DFT results

Task: estimate the DFT-HSE06 result for Nb$_{3}$RuMo$_{4}$ (No. 123).
Answer: energy of formation 0.0 eV per atom

Experiment gives InVO4 (Cmcm) a volume of 13.53 Å³/atom (diffraction).
Q: What does PET-MAD-S 1.6 (machine-learned potential) give for InVO4 (Cmcm)?
A: The volume is 14 Å³ per atom.